Computed values

crystal & space group & system & theory & remark & result & measured \\
\hline
In₂Si₂O₇ & P2₁/c, monoclinic & - & MACE-MPA-0+D3(BJ) (machine-learned potential) & - & volume per atom 12.1 Å^3/atom & In2Si2O7 (C2/m): volume 11.89 Å³/atom (300 K, diffraction) \\
Ca₂AuN & R3m, rhombohedral & cell parameters taken from Sr₂AuN & DFT-HSE06 & - & mean NN distance 2.745 Å; mean Ca-site bond distance (CN = 3) 2.558 Å & - \\
Ta₂Mo₃ & I4/mmm, tetragonal & - & DFT-HSE06 & without LO-TO splitting & highest Γ-point phonon frequency 276 cm^-1 & - \\
AgCuCl₆ & P312, trigonal & - & DFT (LDA) & - & min. optical phonon freq. at Γ (imag. as negative) 86.82 cm^-1 & - \\
TaAu₃Zn₂ & P4/mmm, tetragonal & cell parameters taken from TaCu₃Zn₂ & DFT-r2SCAN & - & product of resistivity and electron mean free path along the c direction 17.38 10⁻¹⁶ Ω m² & - \\
BaCu₄As₂ & Cmmm, orthorhombic & at 20 gigapascals & DFT-PBEsol & - & volume per atom 14.8 Å^3/atom & BaCu4As2 (R-3m) at ambient pressure: volume 18.09 Å³/atom (diffraction) \\
Mo₃S₃Se₂Te & Cm, monoclinic & +1.5% biaxial strain parallel to (001) & rVV10 & - & theoretical minimum direct band gap 1.071 eV & - \\
CoNi₃Si₈ & Pm3̄m, cubic & uniaxial strain ε = -0.75% along [110] & DFT-PBEsol & - & volume per atom 12.8 Å^3/atom & - \\
PbZn₄SeTe₄ & R3m, rhombohedral & - & DFT (LDA) & - & harmonic average of the effective mass of holes over crystal directions 0.332 m_e & - \\
TiNb₂Mn₃ & P4/mmm, tetragonal & - & SevenNet-l3i5 (machine-learned potential) & without LO-TO splitting & highest Γ-point phonon frequency 294 cm^-1 & - \\
TiRh₅ & Cmmm, orthorhombic & uniaxial strain ε = +1% along [001] & HISS & - & volume per atom 13.6 Å^3/atom & - \\
MgRuPdIn & F4̄3m, cubic & -0.8% biaxial strain parallel to (111) & optB88-vdW & - & DOS within ~0.2 eV of EF 0.452 states/eV per atom; mean carrier speed at the Fermi energy 5.206 10⁵ m/s; total energy per atom referenced to zero strain 1.653 meV atom⁻¹; mean in-plane stress σ∥ (positive = tensile) -2.100 GPa & - \\